At the r²SCAN level, Hf₄CoNi [I422, #97] shows a calculated electronic band gap of 0.00 eV.
Measurements on Sr2CrO4 (I4/mmm) find a band gap of 0.3 eV (film, in-plane optical conductivity). At the HSE06 level, Sr₂CrO₄ [P2₁/m, #11] shows a calculated electronic band gap of 3.49 eV.
According to HSE06, BaSrMgSbP [Cmc2₁, #36] has a calculated electronic band gap of 1.18 eV.
According to HSE06, EuRuO₄ [Pbcn, #60] has a calculated electronic band gap of 2.52 eV.
According to r2SCAN+rVV10, RbCuHg2I6 [P1] has a calculated electronic band gap of 1.30 eV.
At the HSE06 level, Bi₂Sn₃Te₂S₄ [R3̄m, #166] shows a calculated electronic band gap of 0.26 eV.
At the HSE06 level, Ba₂Mn(HPO₄)₂(H₂PO₄)₂ [P2₁/c, #14] shows a calculated electronic band gap of 5.90 eV.
At the HSE06 level, RbSrRhO₃ [C2/m, #12] shows a calculated electronic band gap of 0.00 eV.